HISS+SOC run on TiPtAu (I4mm), (110) surface, 11.8 Å film finished: calculated band gap = 0.0 eV
HSE06 run on La2PtAl (R3m, rhombohedral), Sn replacing Al, 1-in-8 replacement finished: D(E) averaged from about 0.4 eV below to about 0.4 eV above E_F = 0.650 states/eV per atom
r2SCAN run on GaAl6P4As3 (Imm2), neutral Ga-on-P antisite (site 2 of 2), 28-atom cell (remark: doubtful: the moment doesn't fit the electron count, so bands are partly filled on this k-mesh) finished: total spin moment m_s of the cell = 1.833 Bohr magnetons, largest on-site spin moment = 0.325 Bohr magnetons
PBEsol+DMFT run on Fe4CoAl (P4/mmm, tetragonal), (1 1 0) facet, film thickness 7.9 Å finished: largest long-lived d-shell local moment in the paramagnetic state = 2.459 Bohr magnetons, max. instantaneous d moment = 2.721 Bohr magnetons
r2SCAN run on In4Sn5 (I4/mmm, tetragonal), Pb replacing Sn (next to 8 In and 4 Sn), 1-in-15 replacement finished: unit cell dimension a = 10.07 Å, unit cell dimension c = 4.822 Å, ⟨d⟩ from the doped site to its 12 NNs = 3.397 Å, relative change in volume per atom = 0.637 %
HSE06 run on KGa (Pnma) finished: calculated E_gap (HOMO-LUMO) = 0.000 eV
r2SCAN run on Ti3Bi (C2, monoclinic), neutral Bi-on-Ti antisite (14-fold site), 32-atom cell, Ti-rich growth conditions finished: defect formation energy = 2.1 eV
HSE06 run on V5Al3 (C2/m, monoclinic), Nb replacing vanadium (next to 4 Al and 8 V), 1-in-20 replacement finished: D(E) averaged from about 0.4 eV below to about 0.4 eV above E_F = 0.511 states/eV per atom
r2SCAN run on MoN2 (P-6m2, hexagonal), W replacing Mo, 1-in-12 replacement finished: unit cell dimension a = 2.906 Å, unit cell dimension c = 3.877 Å, ⟨d⟩ from the doped site to its 6 NNs = 2.077 Å, relative change in volume per atom = 0.063 %
r2SCAN run on Sc5Sn3 (P63/mcm, hexagonal), Ge replacing Sn, 16.7% Ge doping finished: D(E) averaged from about 0.4 eV below to about 0.4 eV above E_F = 0.654 states/eV per atom
PBEsol run on MgCoF5 (C2/c), Au substituting for Mg, 1 in 8 (remark: not the ground state) finished: substitution energy = 8.5 eV
PBEsol run on Ca2ZnN2 (I4/mmm, tetragonal), (1 0 0) facet, film thickness 3.6 Å finished: calculated lowest direct bandgap = 0.451 eV [experimental value: bulk Ca2ZnN2 (crystalline Ca2ZnN2, I4/mmm): smallest direct gap = 1.9 eV (powder)]
r2SCAN run on La2Ir3PdSi4 (P-4m2, tetragonal) finished: unit cell dimension a = 4.241 Å, unit cell dimension c = 9.923 Å
r2SCAN run on K2PdS2 (Pbam, orthorhombic), (1 0 0) facet, film thickness 10.2 Å finished: VBM depth below vacuum = 3.8 eV
HLE17 run on Zr2NbBi (P4/mmm) finished: D(E) averaged from about 0.2 eV below to about 0.2 eV above E_F = 0.703 states/eV per atom, Fermi-surface average of v_F = 3.693 10⁵ m/s
BEEF-vdW run on K3Pt2O4 (Cmcm, orthorhombic) finished: D(E) averaged from about 0.4 eV below to about 0.4 eV above E_F = 0.509 states/eV per atom
HSE06 run on Au2Cu3 (R-3m, rhombohedral), (0001) facet, film thickness 10.7 Å finished: D(E) averaged from about 0.2 eV below to about 0.2 eV above E_F = 0.213 states/eV per atom
LDA run on Sc3SeS2 (Immm, orthorhombic), (0 0 1) facet, film thickness 5.6 Å finished: WF = 3.2 eV
PBEsol run on Sr4MgIn3 (R-3m) finished: bulk modulus B_0 = 29 GPa
HISS run on TiNiGe (P4/nmm, tetragonal), neutral Ti-on-Ni antisite, 24 atoms per supercell finished: D(E) averaged from about 0.4 eV below to about 0.4 eV above E_F = 0.369 states/eV per atom
r²SCAN+rVV10 run on zinc-blende ZnTe, Rh replacing Zn, 1-in-16 replacement finished: substitution energy = 2.0 eV
r2SCAN run on Pb4SSe2Te (C2/m, monoclinic), (0 0 1) facet, film thickness 7.1 Å (remark: doubtful: the cell's symmetry or starting geometry may have kept it from a lower structure) finished: conduction band minimum below the vacuum level = 4.8 eV
r2SCAN run on 2H-WTe2 (P63/mmc, hexagonal), Se replacing W, 12.5% Se doping finished: calculated E_gap (HOMO-LUMO) = 0.000 eV
r²SCAN+SOC run on Hf5Ga2N3 (R-3m, rhombohedral), neutral Ga vacancy defect, 40 atoms per supercell finished: D(E) averaged from about 0.4 eV below to about 0.4 eV above E_F = 0.381 states/eV per atom